First-principles data

Q: What does DFT-r2SCAN give for a Hg(Ga) center (site 2 of 2) in Ga6N3P2As (C222) (8.33% Hg) (remark: doubtful: the cells may be in different spin or electronic states, so their differences needn't come from the stated change)?
A: The theoretical largest gap near EF is 0.361 eV.

Task: estimate the PBEsol+D3(BJ) result for AgAlGeSe4 (I-4).
Answer: theoretical largest gap near EF 1.275 eV and theoretical HOMO-LUMO gap 1.275 eV
In the lab, AgAlGeSe4 (phase not stated) shows an optical gap of 2.02 eV (298 K).

Q: What does DFT-PBEsol give for a neutral Li interstitial in CdZn2S2Te (P3m1) (24-atom cell)?
A: The theoretical largest gap near EF is 0.268 eV and the theoretical HOMO-LUMO gap is 0.000 eV.

Q: What does SG4 give for Ge7SSe3Te3 (Cm)?
A: The theoretical largest gap near EF is 0.375 eV and the theoretical HOMO-LUMO gap is 0.375 eV.

Task: estimate the DFT-HSE06 result for an O(i)^{×} center in Zn6S2SeTe3 (Cm) (36-atom cell).
Answer: theoretical largest gap near EF 1.848 eV and theoretical HOMO-LUMO gap 1.848 eV

Q: What does HSEsol give for Zr3GeO8 (I-42m)?
A: The theoretical largest gap near EF is 5.737 eV and the theoretical HOMO-LUMO gap is 5.737 eV.

Task: estimate the r²SCAN+rVV10 result for a Bi(Pb) center in cheremnykhite (Pb3Zn3V2TeO14) (1 in 6).
Answer: theoretical largest gap near EF 2.851 eV and theoretical HOMO-LUMO gap 0.290 eV
When undoped Pb3Zn3V2TeO14 (trigonal, P321) is measured, the band gap is 3.68 eV.

Q: What does N12-SX give for a V(Se)^{×} center (site 2 of 5) in MgZn5SSe5 (Pm) (24-atom cell)?
A: The theoretical largest gap near EF is 2.091 eV and the theoretical HOMO-LUMO gap is 2.091 eV.

Task: estimate the DFT-PBEsol result for Mg substituting for Cr in ScIn2CrO6 (R3) (1 in 4) (remark: doubtful).
Answer: theoretical largest gap near EF 1.158 eV

Task: estimate the evGW0@r²SCAN result for a Pb(Zr) center in Th3P4-type trizirconium tetranitride (1 in 12).
Answer: theoretical largest gap near EF 0.594 eV and theoretical HOMO-LUMO gap 0.594 eV
As measured, undoped Zr3N4 (cubic (c-Zr3N4), I-43d) has a band gap of 1.6 eV.

Q: What does r²SCAN+D4+SOC give for a Te(Zn)^{×} center in K2ZnTe2 (C2/c) (30-atom cell)?
A: The theoretical largest gap near EF is 1.133 eV and the theoretical HOMO-LUMO gap is 1.133 eV.
As measured, undoped K2ZnTe2 (Ibam) has a band gap of 3.0 eV (powder, optical).

Task: estimate the evGW0@r²SCAN result for an Au(Hg) center in MgHgZnS3 (C2) (1 in 5).
Answer: theoretical largest gap near EF 0.993 eV

Task: estimate the DFT-HSE06 result for a S(Br) center in LiBr (lithium bromide) (P4_2/mnm) (1 in 16).
Answer: theoretical largest gap near EF 3.540 eV, theoretical HOMO-LUMO gap 2.257 eV, total magnetization of the cell 1 Bohr magnetons and maximum local spin moment 0.516 Bohr magnetons
Measurements on undoped LiBr (rock salt, Fm-3m) find a band gap of 7.6 eV (mostly low-temperature values).

Q: What does mBEEF give for a V(Cl)^{×} center in LuWO4Cl (P-1) (42-atom cell)?
A: The theoretical largest gap near EF is 3.671 eV and the theoretical HOMO-LUMO gap is 0.000 eV.

Q: What does DFT (LDA) give for a Bi(Sb) center in Ca4Sb2S (I-42d) (1 in 8)?
A: The theoretical largest gap near EF is 0.883 eV and the theoretical HOMO-LUMO gap is 0.883 eV.

Task: estimate the HSEsol result for KZn2BO3Br2 (R32).
Answer: theoretical largest gap near EF 5.147 eV and theoretical HOMO-LUMO gap 5.147 eV
As measured, it has an optical gap of 5.93 eV (UV absorption).

Task: estimate the optB88-vdW result for Sr2SnO4 (Cmce).
Answer: theoretical largest gap near EF 3.043 eV and theoretical HOMO-LUMO gap 3.043 eV
When it is measured, the optical gap is 4.6 eV (roughly, at an unstated temperature, by optical absorption).

Task: estimate the PBE0 result for a V(S)^{×} center in AuAlS2 (P4_2/m) (32-atom cell).
Answer: theoretical largest gap near EF 4.375 eV and theoretical HOMO-LUMO gap 4.375 eV

Q: What does r²SCAN+rVV10 give for Cd2MnHgTe4 (Pmm2)?
A: The theoretical largest gap near EF is 1.008 eV and the theoretical HOMO-LUMO gap is 1.008 eV.

Q: What does SOGGA11-X give for a neutral O vacancy (site 4 of 7) in H2Ti6O13 (C2/m) (42-atom cell) (remark: doubtful)?
A: The theoretical largest gap near EF is 3.397 eV.

Q: What does DFT (LDA) give for In2GaP2As (Cm)?
A: The theoretical largest gap near EF is 0.216 eV and the theoretical HOMO-LUMO gap is 0.216 eV.

Q: What does DD-RSH-CAM give for chalcopyrite silver aluminum ditelluride?
A: The theoretical largest gap near EF is 2.295 eV and the theoretical HOMO-LUMO gap is 2.295 eV.
When it is measured, the band gap is 2.35 eV (chalcopyrite).

Task: estimate the r²SCANh result for BeCdZn2S4 (R3m).
Answer: theoretical largest gap near EF 2.904 eV and theoretical HOMO-LUMO gap 2.904 eV

Q: What does DFT-HSE06 give for a neutral Sn-on-Se antisite (7-fold site) in Cs2SrSn2Se4 (C2/m) (27-atom cell)?
A: The theoretical largest gap near EF is 0.730 eV, the theoretical HOMO-LUMO gap is 0.730 eV, the total magnetization of the cell is 2 Bohr magnetons and the maximum local spin moment is 0.651 Bohr magnetons.